With r2SCAN, we obtain for Ti2MoFe6 (P6_3/mmc) a net moment of 1.41 μB/atom.
Calculations on Ta4CuC (P2_13) with r2SCAN yield a volume of 14.9 Å³/atom.
Calculations on La3B2 (P4/mbm) with r2SCAN yield an energy of formation of -0.31 eV/atom.
With r2SCAN, we obtain for Ag2GaBO4 (Cmc2_1) a net moment of 0.00 μB/atom.
Calculations on Pa2AsS (P4/mmm) with r2SCAN (remark: the magnetic order is undecided) yield a net moment of 0.19 μB/atom.
With r2SCAN, we obtain for MoNiIrSi2 (I4/mmm) a volume of 13.2 Å³/atom.
Calculations on MnSb3 (Im-3) with r2SCAN yield a largest atomic moment of 3.80 μB, a magnetisation of 0.00 T, a size of the spin polarisation at Fermi level of 0.00 % and a lead of parallel spins over the best other order of -16 meV per magnetic atom.
Calculations on the (001) surface of Fe3Ge (I4/mmm) with r2SCAN yield a surface energy of 1.93 J/m2.
Calculations on LaSbS (P4/nmm) (start: HSE06) with G0W0@HSE06 with spin-orbit coupling yield a margin of the class by G0W0 of 0.96 eV.
Calculations on Ca2Fe2TaN5 (P2_1) with r2SCAN yield a calculated least direct gap of 1.25 eV.
Calculations on LiMn3AlO8 (R-3m) with HSE06 yield a volume of 9.9 Å³/atom.
With r2SCAN, we obtain for ordered AuGa1.5Al0.5 (Pn-3m) a net moment of 0.00 μB/atom.
With r2SCAN+U, we obtain for SrCuCrF6 (P-1) a volume of 13.2 Å³/atom.
With r2SCAN+rVV10, we obtain for MoMn3AlAs4 (Pm) a calculated band gap of 0.00 eV.
With r2SCAN, we obtain for V2O (C2/m) a largest atomic moment of 1.30 μB, a magnetisation of 0.00 T and a lead of parallel spins over the best other order of -113 meV per magnetic atom.
Calculations on FeAlGe2 (Cmce) with r2SCAN yield a net moment of 0.00 μB/atom.
Calculations on Ba2Sr2BiSbTe (P2_12_12_1) with HSE06 yield a calculated least direct gap of 1.74 eV.
With r2SCAN, we obtain for MgMn4Ge3 (P4/nmm) a volume of 16.5 Å³/atom.
With HSE06, we obtain for Ba2CaIrO6 (Fm-3m) a volume of 14.6 Å³/atom. As measured, it has a volume of 14.63 Å³/atom (298 K, diffraction).
Calculations on Mn2Ir (I4/mmm) (transition: Néel) with r2SCAN linear response yield a mean-field Néel temperature by linear response of 1467 K, a Curie-Weiss temperature by linear response of -1618 K, a magnon bandwidth by linear response of 314 meV and a magnon speed by linear response of 65.2 km/s.
With r2SCAN+rVV10, we obtain for ZnGa2Te4 (I-42m) a volume of 29.9 Å³/atom.
Calculations on Li5MgSbTe2 (Imm2) with r2SCAN+rVV10 yield a bulk modulus of 30 GPa.
With r2SCAN+rVV10, we obtain for InAlSn3N4 (Pm) a net moment of 0.00 μB/atom.
With r2SCAN, we obtain for DyMn3Si (P4/nmm) a density of 6.75 g/cm³, an energy above competing phases of 47 meV/atom and a states at Fermi level of 0.82 per eV per atom.
With r2SCAN, we obtain for Co2Ti3N3 (I4/mmm) a density of 6.28 g/cm³, a cohesive energy of 6.13 eV/atom and a states at Fermi level of 0.35 per eV per atom.
With r2SCAN+rVV10, we obtain for Zn2AuSbO6 (P4_2/mmc) an energy of formation of -1.20 eV/atom.
With r2SCAN+U+rVV10, we obtain for Co2Sb2O5 (P1) a volume of 15.6 Å³/atom.
With r2SCAN+rVV10, we obtain for Zn3TeSe2 (P3m1) a net moment of 0.00 μB/atom.
With r2SCAN+rVV10, we obtain for Cu5AgP2 (P4mm) an energy of formation of -0.07 eV/atom.
With r2SCAN+U, we obtain for Ni2ZrO5 (P1) a volume of 10.6 Å³/atom.
Calculations on Ta4Nb2MnFe6H3 (R32) with r2SCAN yield a bulk modulus of 163 GPa.
Calculations on Ba2SrAl2N4 (Pna2_1) with r2SCAN yield a volume of 17.1 Å³/atom.